{"formula": "tetragonal ordered Ta0.4Nb0.6", "sg": "I4/mmm", "xc": "r2SCAN, from the optical spectrum", "plasma energy of the free electrons [eV]": 8.40}
{"formula": "tetragonal NaScTe2", "sg": "I4_1/amd", "xc": "DFT-r2SCAN", "net magnetic moment [μB/atom]": 0.00}
{"formula": "trigonal Li2Mg4Hf9N14", "sg": "P-3m1", "xc": "a learned potential, quasi-harmonic to first order, on a structure that the potential relaxed and DFT didn't", "mean linear thermal expansion at 300 K by a learned potential [10⁻⁶/K]": 8.1, "mean linear thermal expansion from 300 to 1000 K by a learned potential [10⁻⁶/K]": 9.6, "mean Grüneisen parameter at 300 K by a learned potential": 1.69, "thermal pressure coefficient at 300 K by a learned potential [MPa/K]": 4.79, "thermal expansion along a at 300 K by a learned potential [10⁻⁶/K]": 7.4, "thermal expansion along b at 300 K by a learned potential [10⁻⁶/K]": 7.4}
{"formula": "orthorhombic Ti2BN", "sg": "Cmcm", "xc": "r2SCAN+rVV10", "volume [Å³/atom]": 10.0}
{"formula": "rhombohedral Na2Au3Be", "sg": "R-3m", "xc": "DFT-r2SCAN", "density [g/cm³]": 10.12, "cohesive energy [eV/atom]": 2.98, "states at Fermi level [per eV per atom]": 0.333}
{"formula": "rhombohedral LiVWO6", "sg": "R3", "case": "start: r²SCAN", "xc": "GW (G0W0@r2SCAN)", "theoretical band gap [eV]": 4.08}
{"formula": "A15 Zr3Sn", "xc": "DFT-PBEsol", "volume [Å³/atom]": 21.5, "experiment": "volume 22.31 Å³/atom (diffraction)"}
{"formula": "tetragonal LiBeBr3", "sg": "P4_2/mnm", "xc": "DFT-r2SCAN", "electronic permittivity": 2.86}
{"formula": "tetragonal Ca5Sb2O2", "sg": "I4/mmm", "xc": "DFT-r2SCAN", "mean electron effective mass [m_e]": 0.21}
{"formula": "orthorhombic Rb3TaO4", "sg": "Pmmn", "xc": "DFT-r2SCAN", "density [g/cm³]": 4.65, "energy above competing phases [meV/atom]": 9, "cohesive energy [eV/atom]": 5.10}
{"formula": "monoclinic ordered SrMg1.2Hg0.8P2", "sg": "C2/m", "xc": "DD-r2SCANH with spin-orbit coupling", "excess of the least direct gap over the band gap by DD-r2SCANH [eV]": 0.02}
{"formula": "monoclinic Ca2TaN3", "sg": "C2/m", "case": "gap: HSE06, wavelength: 589, thickness: 500", "xc": "r2SCAN with independent particles and HSE06's gap, at 589 nm", "refractive index at 589 nm, if that lies below the direct gap": 3.06, "birefringence at 589 nm, if that lies below the direct gap": 0.126}
{"formula": "rhombohedral Na5As2H", "sg": "R3m", "xc": "DFT-PBEsol", "density [g/cm³]": 2.49}
{"formula": "ScMnB2", "sg": "Pnma", "xc": "DFT-r2SCAN", "largest atomic moment [μB]": 2.24, "magnetisation [T]": 0.00, "size of the spin polarisation at Fermi level [%]": 0.0, "lead of parallel spins over the best other order [meV per magnetic atom]": -32}
{"formula": "monoclinic Y3Al4SbSe12", "sg": "Pm", "xc": "r2SCAN+rVV10", "formation energy [eV/atom]": -1.32}
{"formula": "rhombohedral NiScO3", "sg": "R3", "xc": "r2SCAN+U", "spin-phonon shift at Γ [cm⁻¹]": 66, "lowest optical vibration at Γ in either order [cm⁻¹]": 198}